Computed values

GdPt$_{2}$Sn [P6$_{3}$/mmc] / r2SCAN / energy of formation -1.0 eV/atom
Pb$_{5}$Ti$_{5}$O$_{14}$ [P1] / r2SCAN / energy of formation -2.4 eV/atom
Ta0.25Nb0.75ON [P21/c], random alloy / r2SCAN / energy of formation -2.0 eV/atom
Ta$_{1.5}$V$_{0.5}$O$_{5}$ [C2/c], random solid solution / r2SCAN / energy of formation -2.9 eV/atom
V$_{3}$Si$_{0.5}$Sb$_{0.5}$ [Pm$\bar{3}$n], random solid solution / r2SCAN / energy of formation -0.4 eV/atom
MnPd$_{0.75}$Ni$_{0.25}$ [P4/mmm], random solid solution / r2SCAN / energy of formation -0.4 eV/atom
La2NiPt0.25Ti0.75O6 [P21/c], random alloy / r2SCAN+U / energy of formation -3.1 eV/atom
stannite Cu$_{2}$CdSnTe$_{4}$ / r2SCAN+rVV10 / energy of formation -0.2 eV/atom
PbZrO$_{3}$ (lead zirconium oxide) [Pbam] / r2SCAN / energy of formation -2.7 eV/atom
Pb0.622Sn0.378Se [Fm-3m], random alloy / r2SCAN+rVV10 / energy of formation -0.6 eV/atom
CrTi$_{2}$O$_{5}$ [P$\bar{1}$] / r2SCAN+U / energy of formation -3.0 eV/atom
Sn$_{3}$GeTe$_{4}$ [P4/mmm] / r2SCAN+rVV10 / energy of formation -0.2 eV/atom
Fe$_{5}$O$_{8}$ [C2/m] / r2SCAN / energy of formation -1.6 eV/atom
Ba$_{6}$PdN [C2/m] / r2SCAN+rVV10 / energy of formation -0.4 eV/atom
Y$_{0.25}$Gd$_{0.75}$TiO$_{3}$ [Pnma], random solid solution / r2SCAN+U / energy of formation -3.6 eV/atom
BiZrO4 [P-1] / r2SCAN / energy of formation -2.4 eV/atom
GeTeSe [P1] / r2SCAN+rVV10 / energy of formation -0.1 eV/atom
Ba$_{5}$NbTa$_{3}$O$_{15}$ [P$\bar{3}$m1], random solid solution / r2SCAN / energy of formation -3.3 eV/atom
Bi$_{8}$Te$_{3}$ [R$\bar{3}$m] / r2SCAN+rVV10 / energy of formation -0.1 eV/atom
CaFe$_{2}$Cl$_{6}$ [C2/m] / r2SCAN+U+rVV10 / energy of formation -1.7 eV/atom
Cd0.75Cr0.25Se [P63mc], random alloy / r2SCAN+rVV10 / energy of formation -0.6 eV/atom
Zn0.1Cd0.9Te [P63mc], random alloy / r2SCAN+rVV10 / energy of formation -0.5 eV/atom
IrF3 [R-3c] / r2SCAN / energy of formation -1.5 eV/atom; vs measured: formation enthalpy = -1.312 eV/atom (0 K)
Mo$_{0.762}$Nb$_{0.238}$Si$_{2}$ [P6$_{2}$22], random solid solution / r2SCAN / energy of formation -0.5 eV/atom